Calculated properties

Compound	Space group	Case	measured	Functional	Result
GaNS2Cl6	Imm2	-	-	HSE06	theoretical band gap 2.6 eV
MgWN2	P63/mmc	-	-	r2SCAN with spin-orbit coupling	r2SCAN spin splitting at the valence band maximum 0.000 meV; αR (VBM, r2SCAN) 0.00 eV Å; r²SCAN spin-splitting energy ΔE at the CBM 0.000 meV; r²SCAN conduction-band-edge Rashba constant 0.00 eV Å; valence-band-edge valley splitting calculated with r²SCAN 0.000 meV
Rb2GeIBr3	Cm	-	-	r2SCAN+rVV10	crystal density 3.87 g/cm3; cohesive energy per atom 2.99 eV per atom
KIn(CO3)2	R-3	-	-	r2SCAN	atomic volume 13 Å³/atom
LaNi2Si2	I4/mmm	-	-	r2SCAN	root-mean-square band velocity at EF 4.50 10⁵ m/s
BaSb3Te4	Pm-3m	wavelength: 633, thickness: 10	-	PBEsol, from the optical spectrum	free-carrier plasma frequency ωp 7.95 eV
ThNbGe	P4/nmm	-	-	r2SCAN	net magnetic moment μ 0.0 μB per atom
Rb4WO5	C2	-	-	r2SCAN, for its lowest face	E_surf 0.30 J/m^2
half-Heusler TaFeSb	F-43m	-	-	r2SCAN, averaged at 300 K	avg. mh* 0.99 m_0
CaRh2Si2	I4/mmm	-	-	r2SCAN+rVV10	crystal density 6.10 g/cm3; E_compound − E_competing phases -122 meV atom⁻¹; cohesive energy per atom 5.74 eV per atom; total DOS at the Fermi energy 0.28 per eV per atom
tantalum oxyphosphate (TaO(PO4))	P41	-	TaO(PO4) (P21/c): volume 14.08 Å³/atom (diffraction)	r2SCAN	atomic volume 13 Å³/atom
Nb3V4Pd	Im-3m	-	-	r2SCAN+rVV10	formation energy per atom -0.1 eV per atom
anti-ReO3-type sodium nitride	-	-	volume 26.37 Å³/atom (293 K, diffraction)	B3LYP	atomic volume 26 Å³/atom
Ag2Sn	Pnma	-	-	r2SCAN	crystal density 9.35 g/cm3; cohesive energy per atom 2.91 eV per atom; total DOS at the Fermi energy 0.333 per eV per atom
ScMoGeH	I4/mmm	-	-	PBEsol	net magnetic moment μ 0.0 μB per atom
ZnC2	P-6m2	wavelength: 633, thickness: 10	-	r2SCAN	smallest principal plasma frequency ħω_p 0.06 eV; R(633 nm) 36 %; Q_LSP (−ε′/ε″) at 633 nm 0.00; CIELAB lightness 60; a* (CIE 1976 L*a*b*) 12; CIE b* -17
YThSb2Te2	P4mm	-	-	r2SCAN+rVV10	solar absorptance αs (flat surface) 53 %; Q_LSP (−ε′/ε″) at 633 nm 0.00; R(633 nm) 35 %
HgZn3Te4	P-43m	-	-	r2SCAN+rVV10	formation energy per atom -0.4 eV per atom
yuanjiangite (AuSn)	-	-	-	r2SCAN	electron-phonon resistivity at 300 K along the direction of highest conductivity 10.84 micro-ohm cm; electrical resistivity anisotropy ratio (max/min) 1.38; phonon-limited resistivity at 77 K from the Ziman formula (r2SCAN) 2.71 micro-ohm cm; r2SCAN phonon-limited TCR at 300 K 0.34 % per K; electron transport lifetime τtr at 300 K (Drude model, r2SCAN) 7.4 fs; r2SCAN plasma frequency 7.45 eV
tellurium dioxide (TeO2)	Pna21	-	-	r2SCAN+rVV10	net magnetic moment μ 0.0 μB per atom
K2TaSbO6	Imma	-	-	r2SCAN	net magnetic moment μ 0.0 μB per atom
KTaH3	Pm-3m	-	-	r2SCAN	formation energy per atom 0.1 eV per atom
kyawthuite (bismuth antimonate)	-	-	-	a calculation of effective masses (r2SCAN on HSE06's structure, without spin-orbit coupling)	avg. mh* 2.18 m_0; electron density-of-states effective mass 1.452 m_0; lightest principal electron mass 0.452 m_0; electron effective mass in the heaviest direction 3.40 m_0; splitting between the lowest and next conduction bands at the conduction band minimum 0.74 eV; valence-band DOS effective mass 3.856 m_0
cesium zinc phosphate (CsZnPO4)	Pnma	-	-	r2SCAN	net magnetic moment μ 0.0 μB per atom